DFT results

A Li substitutional on Sn in perovskite barium stannate (1/8 substitution) was studied in GAM, where its computed largest eigenvalue gap in the neighborhood of the Fermi level equals 1.848 eV and its computed occupied-unoccupied gap equals 0.000 eV. In experiments on undoped BaSnO3 (cubic perovskite, Pm-3m), the band gap is 2.97 eV (single crystal, 300 K, STEM-EELS).